Calculated properties

* rhombohedral TlCu2InCl6 (#148), at p = 4 GPa: evGW0@r2SCAN calculated smallest direct gap 3.732 eV
* GaB2P3 (P3m1), at 8 GPa: LAK average volume per atom 13.8 A^3/atom
* orthorhombic MoSSe (#62), at the lattice parameters of ZrSSe: DFT (PBEsol) electronic density of states near the Fermi level (within about 0.4 eV) 0.837 states/eV per atom
* tetragonal ZrS (#129): DFT-LDA (remark: doubtful) average electron speed at the Fermi level 5.273 10⁵ m/s
* rhombohedral ZnB2SiO6 (#148): DD-PBE0 calculated smallest direct gap 8.680 eV
* Ru2NiAl3 (P-3m1): HSE12s (remark: without LO-TO splitting) highest Γ-point phonon frequency 365 cm^-1
* Mg6NPBi2 (Fm-3m): DFT (PBEsol) E_f -0.51 eV atom⁻¹
* orthorhombic HfZrCN (#51): DFT (PBEsol) calculated band-gap energy 0.00 eV
* cubic NiCuTe (#216), -1% (001) biaxial strain: PET-OMat-S (machine-learned potential) (remark: without LO-TO splitting) highest Γ-point phonon frequency 212 cm^-1
* cubic La3ScO (#221): SevenNet-l3i5 (machine-learned potential) B0 62 GPa
* orthorhombic Hf3Co6Al2In (#71): DFT-LDA net spin moment 0.20 μ_B/atom
* tetragonal SrLi2SiTe4 (#121), +1.6% (001) biaxial strain: PBEsol+D3(BJ) calculated band-gap energy 0.33 eV
* orthorhombic ScPdAg (#63), under +1.5% shear between [010] and [100]: PET-MAD-S 1.6 (machine-learned potential) total energy per atom referenced to zero strain 0.701 meV/atom, stress in shear 0.839 GPa
* tetragonal ZrAu (#129): MS2 E_f -0.60 eV atom⁻¹
* tetragonal TaCu2Al3 (#99): MS-B86bl electronic density of states near the Fermi level (within about 0.2 eV) 0.453 states/eV per atom
* tetragonal Ba2IrO4 (#139), under +1.2% shear between [100] and [001]: hybrid DFT (HSE06) (remark: without LO-TO splitting) highest Γ-point phonon frequency 585 cm^-1
* SrRhF6 (R-3): OFR2 (remark: doubtful: the gap is so narrow that the bands may be crossed or inverted) calculated band-gap energy 0.02 eV
* W2Nb (Cmcm), +2.4% biaxial strain in the (100) plane, other dimensions held: PET-OMAD-S (machine-learned potential) (remark: without LO-TO splitting) highest Γ-point phonon frequency 224 cm^-1
* Li2GaBSe4 (I-4), on the lattice of Li2GaBS4: DFT (PBEsol) calculated smallest direct gap 1.860 eV
* monoclinic HfTaGe4 (#12): PET-OMat-S (machine-learned potential) lowest ω_opt(Γ) (< 0 if imaginary) 89.78 cm^-1
* rhombohedral Sn2HfSiO6 (#146): optB86b-vdW (remark: doubtful: it includes the strain energy of another functional's geometry) E_f -2.48 eV atom⁻¹
* rhombohedral CaLaBiTe (#160): DFT (r2SCAN) average volume per atom 35.2 A^3/atom
* trigonal Au2Se (#164): HSE03 electronic density of states near the Fermi level (within about 0.2 eV) 0.459 states/eV per atom, average electron speed at the Fermi level 8.989 10⁵ m/s
* CsCl-type CsI (#221), at p = 0.5 GPa: DFT (r2SCAN) Voigt-Reuss-Hill Poisson ratio ν_VRH 0.253, speed of sound (longitudinal, polycrystalline) 2.407 km s⁻¹, polycrystalline transverse sound velocity 1.383 km s⁻¹, Debye temperature derived from elastic moduli 126.5 K; vs observed: CsI (CsCl type, Pm-3m) at ambient pressure: longitudinal speed of sound = 2.225 km/s (286 K, Hill average from single-crystal constants, ultrasonic pulse), transverse speed of sound = 1.276 km/s (286 K, Hill average of single-crystal elastic constants, ultrasonic pulse); CsI (Pm-3m) at ambient pressure: Debye temperature = 124 K (single crystal, calorimetric, specific heat at 1.7-20 K); CsI (cubic, Pm-3m) at ambient pressure: Poisson's ratio = 0.27 (293 K, polycrystalline average calculated from single-crystal elastic data)
* Ba3HfZrTiO9 (P3m1), +2% biaxial strain in the (0001) plane, other dimensions held: DFT (r2SCAN) calculated band-gap energy 2.85 eV
* HgBeZn2S2Se2 (P2), +3% shear strain between [001] and [010]: PET-MAD-S 1.6 (machine-learned potential) lowest ω_opt(Γ) (< 0 if imaginary) 45.24 cm^-1
* Ca3Ir2Au (P4/mmm): rMS-RPBEl (remark: doubtful: it includes the strain energy of another functional's geometry) E_f -0.11 eV atom⁻¹
* trigonal SrSnV2O8 (#164), -4.5% (11-20) biaxial strain: hybrid DFT (HSE06) calculated smallest direct gap 4.988 eV
* tetragonal ScZrCoZn (#99), under +4.5% shear between [001] and [100]: DFT (r2SCAN) lowest ω_opt(Γ) (< 0 if imaginary) 127.7 cm^-1
* orthorhombic CaSnS3 (#62): hybrid DFT (HSE06) calculated smallest direct gap 1.536 eV; vs observed: CaSnS3 (orthorhombic, Pnma): band gap = 1.72 eV (film)
* trigonal CaBi2O6 (#162), -0.5% (0001) biaxial strain: MACE-MPA-0 (machine-learned potential) lowest ω_opt(Γ) (< 0 if imaginary) 67.24 cm^-1
* rhombohedral ZnGeSe3 (#148): BLYP electronic density of states near the Fermi level (within about 0.2 eV) 0.091 states/eV per atom